Computed values

[DFT (PBEsol)] cubic Li5SbO in F-43m, same cell size and shape as Li5BiO (remark: without LO-TO splitting): highest Γ-point phonon frequency = 803 cm⁻¹
[DFT (PBE)] δ-tungsten mononitride in P-6m2, at 10 gigapascals: volume per atom = 10.1 Å³/atom; vs measured: WN (P-6m2) at ambient pressure: volume 10.23 Å³/atom (diffraction)
[DFT (PBEsol)] CaCl2-type calcium bromide in Pnnm, +1% axial strain along [010] at fixed cross-section (remark: without LO-TO splitting): highest Γ-point phonon frequency = 209 cm⁻¹
[PBE+D2] rhombohedral InPO3 in R3m: calculated E_gap = 0.92 eV
[DFT (PBE)] orthorhombic ordered CdSe0.5S0.25Te0.25 in Pmm2, uniaxial strain ε = +3% along [100] (remark: doubtful): orientationally averaged effective hole mass (harmonic average) = 0.169 m0
[DFT (PBEsol)] monoclinic Pt3PdGeSi3 in Pm, (010) plane strained biaxially by -3%: volume per atom = 14.9 Å³/atom
[revPBE] Sn3Se5S, 2D sheet, biaxial in-plane strain ε = +2% (remark: doubtful): ionisation energy = 6.32 eV
[DFT-LDA] rhombohedral Sb in R-3m, started as R-3m: elastic modulus C44 = 43.99 GPa, Hill-averaged Poisson ratio = 0.231, polycrystalline P-wave velocity = 3.637 km/s, transverse sound velocity vt of the polycrystalline aggregate = 2.152 km/s, Debye temperature derived from elastic moduli = 228.9 K; vs measured: C44 39.3 GPa (single crystal, 295 K), Poisson's ratio 0.33 (293 K), longitudinal speed of sound 3.4 km/s (solid, probably near melting point), transverse speed of sound 1800 m/s (295 K), Debye temperature 211 K (rhombohedral, 0 K)
[DFT (PBE)] trigonal FeAl2F9 in P-3m1, (0001) plane strained biaxially by +2%: highest spin moment of any atom = 4.185 μ_B, mean in-plane stress (negative in compression) = 3.076 GPa
[DFT (PBEsol)] monoclinic Ga2AlNAs2 in Cm: volume per atom = 18.2 Å³/atom
[PBE+U] Ni4W3MoO16 in C2: lattice constant a = 9.325 Å, b lattice parameter = 11.45 Å, cell parameter along the c axis = 5.013 Å, interaxial angle β in the conventional cell = 90.70 degrees
[rev-vdW-DF2] rock-salt indium nitride (remark: doubtful): mean density of states in a window of roughly ±0.2 eV centred on EF = 0.028 states/eV per atom
[PET-OMat-S (machine-learned potential)] InGaN2 in P-4m2: B0 = 140 GPa
[DFT (PBE)] rhombohedral Na2TeCl3Br3 in R3m: volume per atom = 33.4 Å³/atom
[PET-OMat-S (machine-learned potential)] fluorite-type LaH2 in Fm-3m: B0 = 62 GPa; vs measured: bulk modulus 66.7 GPa (at room temperature, by high-pressure x-ray diffraction)
[EAM (force field)] monoclinic Mg3Al4 in C2/m (remark: doubtful: it relaxed to a cell whose proportions differ from the given one's by over 8%; without LO-TO splitting): highest Γ-point phonon frequency = 314 cm⁻¹